{"formula": "ScInN2", "sg": "No. 166", "xc": "GGA-PBE", "lowest optical phonon at the zone centre (negative if imaginary) [cm⁻¹]": 122.9}
{"formula": "Cd2SnSSe2", "sg": "No. 107", "xc": "PET-OMat-S (machine-learned potential)", "lowest optical phonon at the zone centre (negative if imaginary) [cm⁻¹]": -35.29}
{"formula": "PdCd", "sg": "P4/mmm", "xc": "GGA-PBEsol", "volume [Å³ per atom]": 16.6, "measured": "volume 16.64 Å³/atom (diffraction)"}
{"formula": "wurtzite BeO", "sg": "No. 186", "xc": "GGA-PBEsol", "lowest optical phonon at the zone centre (negative if imaginary) [cm⁻¹]": 323.8, "mean lattice thermal conductivity at 300 K [W/(m K)]": 361.0, "lattice thermal conductivity across the c axis at 300 K [W/(m K)]": 361.5, "lattice thermal conductivity along the c axis at 300 K [W/(m K)]": 359.9, "mean lattice thermal conductivity at 300 K with a single isotope of each element [W/(m K)]": 368.4, "measured": "thermal conductivity 250 W/(m K) (wurtzite, ceramic), thermal conductivity 370 W/(m K) (bromellite, in the basal plane), thermal conductivity 209 W/(m K) (311 K)"}